DFT results

tetragonal Hf8NiGe3 (space group P422) by PBEsol → cell volume per atom 18 A^3/atom
rhombohedral CaFe2BiO6 (space group R3), spins ferromagnetic by r2SCAN → cell volume per atom 12 A^3/atom
Pd5AuSb3 (space group P63/mcm), at 2.5 GPa by vdW-DF2 → cell volume per atom 20 A^3/atom
monoclinic Sr2BiAsO2Te3 (space group Cm) by HSE06 → cell volume per atom 27 A^3/atom
trigonal strontium metatantalate (SrTa2O6) (space group P-31m), +1.2% biaxial strain in the (10-10) plane by MS0 → cell volume per atom 15 A^3/atom; vs experiment: unstrained SrTa2O6 (Pnma): volume 13.12 Å³/atom (diffraction)
rhombohedral ScInS2 (space group R3m) by PBEsol → cell volume per atom 21 A^3/atom
trigonal MgCd4Zn3Te8 (space group P3m1) by r2SCAN → cell volume per atom 33 A^3/atom
Sc3Pd2Cu (space group P-3m1) by r2SCAN → cell volume per atom 18 A^3/atom
monoclinic MgAgScSe3 (space group Cm) by r2SCAN → cell volume per atom 27 A^3/atom
triclinic ZnTl3AsSe4 (space group P1), +1% biaxial strain in the (001) plane by CHGNet 0.3.0 (machine-learned potential) (remark: doubtful: it relaxed to a cell whose proportions differ from the given one's by over 8%) → cell volume per atom 30 A^3/atom
orthorhombic lithium ruthenate (Li2RuO3) (space group Immm) by MACE-MPA-0 (machine-learned potential) → cell volume per atom 9 A^3/atom
orthorhombic Ba2WO5 (space group Pnma), +1% biaxial strain in the (001) plane by PET-OMAD-S (machine-learned potential) → cell volume per atom 15 A^3/atom
cubic Bi3AlO (space group Pm-3m) by PBEsol → cell volume per atom 23 A^3/atom
SnF2O3S2 (space group P3121) by r2SCAN+D3(BJ) → cell volume per atom 15 A^3/atom
orthorhombic Fe5Al3 (space group Cmmm), -1.5% uniaxial strain along [001] by PBEsol → cell volume per atom 11 A^3/atom
monoclinic BaCa3Sn2Sb4 (space group C2) by r2SCAN → cell volume per atom 31 A^3/atom
cubic ReNiSn (space group P-43m), at 10 GPa by SevenNet-0 (machine-learned potential) → cell volume per atom 16 A^3/atom
tetragonal zircon BiVO4 (space group I41/amd), +1.5% uniaxial strain along [001] by PET-OMAD-S+D3(BJ) (machine-learned potential) → cell volume per atom 14 A^3/atom; vs experiment: unstrained BiVO4 (I41/amd): volume 14.63 Å³/atom (diffraction)
orthorhombic Mo5Fe3 (space group Cmmm) by PBEsol → cell volume per atom 14 A^3/atom
tetragonal CrPt5 (space group P4/mmm) by MACE-MPA-0 (machine-learned potential) → cell volume per atom 15 A^3/atom
orthorhombic InGaPAs (space group Pmm2) by PET-OMAD-S (machine-learned potential) → cell volume per atom 24 A^3/atom
UGeO4 (space group I41/amd) by PBEsol → cell volume per atom 13 A^3/atom; vs experiment: UGeO4 (I41/a): volume 12.09 Å³/atom (diffraction)
trigonal ZrSnPt3Se10 (space group P3m1) by rVV10 → cell volume per atom 24 A^3/atom
Fe2CoNi (space group P-6m2) by EAM (force field) → cell volume per atom 11 A^3/atom